Crystal & Space group & Case & experimental value & Method & Remark & top zone-centre optical mode [cm⁻¹] \\
\hline
AuNiSn2 & P3m1 & - & - & SevenNet-l3i5 (machine-learned potential) & without LO-TO splitting & 232 \\
ordered RuGe$_{0.25}$Si$_{0.75}$ & R3, rhombohedral & ε$_{biax}$ = +2% in the (0001) plane & - & PET-OMAD-S (machine-learned potential) & without LO-TO splitting & 407 \\
B2 PdAl & Pm-3m, cubic & ε_[110] = +1.6%, uniaxial & - & PET-OMAD-S (machine-learned potential) & without LO-TO splitting & 244 \\
TaTi & Cmmm, orthorhombic & ε = +2.4% along [100], all other strain components zero & - & EAM (force field) & without LO-TO splitting & 231 \\
Ba2LaNbO6 & Fm-3m & - & - & GGA-PBE & without LO-TO splitting & 773 \\
FePb2TaO6 & Fm-3m & - & - & GGA-PBE & not the ground state; without LO-TO splitting & 786 \\
TaSiC$_2$ & P6$_3$mc, hexagonal & - & - & GGA-PBEsol & without LO-TO splitting & 711 \\
NaCl-type NaBr & - & ε$_{biax}$ = -1.2% in the (001) plane & NaBr (Fm-3m): highest zone-centre phonon 135 cm⁻¹ (film, far-infrared transmission) & GGA-PBE & without LO-TO splitting & 138 \\
Al$_4$In$_4$P$_4$Sb$_3$As & R3m, rhombohedral & under biaxial strain of +1% in the (0001) plane, other dimensions fixed & - & GGA-PBE & without LO-TO splitting & 399 \\
HfMoO5 & C2/m & - & - & PET-OMat-S (machine-learned potential) & without LO-TO splitting & 908 \\
geversite (PtSb$_2$) & - & - & highest zone-centre phonon 202 cm⁻¹ (single crystal, 295 K, far-infrared reflectivity) & r²SCAN & without LO-TO splitting & 202 \\
Cd$_2$SrP$_2$ & P-3m1, trigonal & - & - & LDA & without LO-TO splitting & 269 \\
Si$_2$N$_2$O & Cmc2$_1$, orthorhombic & under biaxial strain of +2% in the (100) plane, other dimensions fixed & - & GGA-PBEsol & without LO-TO splitting & 1049 \\
GaInPAs & R3m, rhombohedral & ε$_{biax}$ = +0.75% in the (0001) plane & - & GFN1-xTB (tight binding) & without LO-TO splitting & 316 \\
SnSe & - & ultrathin sheet, isotropic in-plane strain of +1.5% & - & LDA & without LO-TO splitting & 203 \\
AlAgCd$_2$ & F-43m, cubic & - & - & PET-MAD-S 1.6 (machine-learned potential) & without LO-TO splitting & 164 \\
SnPbSTe & Pmmn, orthorhombic & ε = +2.4% along [001], all other strain components zero & - & PET-OMat-S (machine-learned potential) & without LO-TO splitting & 163 \\
Ga$_4$PN$_3$ & P-43m, cubic & at a pressure of 10 GPa & - & GFN1-xTB (tight binding) & without LO-TO splitting & 465 \\
AlGaLu$_6$C$_2$ & P4/mmm, tetragonal & - & - & PET-OMat-S (machine-learned potential) & without LO-TO splitting & 539 \\
ordered GaP$_{0.75}$As$_{0.25}$ & Amm2, orthorhombic & - & - & PET-OMat-S (machine-learned potential) & without LO-TO splitting & 342 \\
Al$_3$Cu & P4/mmm, tetragonal & - & - & GGA-PBE & without LO-TO splitting & 284 \\
Mg2ZnO3 & P-3m1 & +0.8% uniaxial strain along [0001] & - & r²SCAN & without LO-TO splitting & 632 \\
PtLi$_2$F$_6$ & P4$_2$/mnm, tetragonal & - & - & GGA-PBEsol & without LO-TO splitting & 626 \\
fluorite-type NiSi$_2$ & - & applied [001]–[110] shear of +2.25% & - & SevenNet-l3i5 (machine-learned potential) & without LO-TO splitting & 275 \\
C & Fd-3m, cubic & - & highest zone-centre phonon 1332.3 cm⁻¹ (diamond, triply degenerate, only first-order mode, Raman) & GGA-PBEsol & without LO-TO splitting & 1310 \\
zinc-blende CdSe & F-43m, cubic & ε_[001] = +3%, uniaxial & unstrained CdSe (zincblende, F-43m): zone-centre TO phonon 169 cm⁻¹ (300 K) & vdW-DF-C09 & without LO-TO splitting & 182 \\
MoAl$_2$ & Fm-3m, cubic & - & - & LDA & without LO-TO splitting & 290 \\
1T-NbTe2 & P-3m1 & - & NbTe2 (monoclinic distorted 1T, C2/m): highest zone-centre phonon 254.1 cm⁻¹ (Raman spectroscopy) & optB88-vdW & without LO-TO splitting & 246 \\
AlH3 & R-3c & -2% uniaxial strain along [0001] & - & LDA & without LO-TO splitting & 1893 \\
ordered InP$_{0.5}$As$_{0.5}$ & P-4m2, tetragonal & under biaxial strain of +2.25% in the (001) plane, other dimensions fixed & - & LDA & without LO-TO splitting & 285 \\
2H-Si$_{0.5}$Ge$_{0.5}$ & - & ε_[1-100] = +2%, uniaxial & Si0.5Ge0.5 (diamond-type random alloy, Fd-3m): highest zone-centre phonon 490 cm⁻¹ (film, 300 K, Raman scattering) & GGA-PBE & without LO-TO splitting & 393 \\
rock-salt CsCl & Fm-3m & at 1 GPa & CsCl (Pm-3m): highest zone-centre phonon 101 cm⁻¹ (film, far-infrared transmission) & LAK & without LO-TO splitting & 129 \\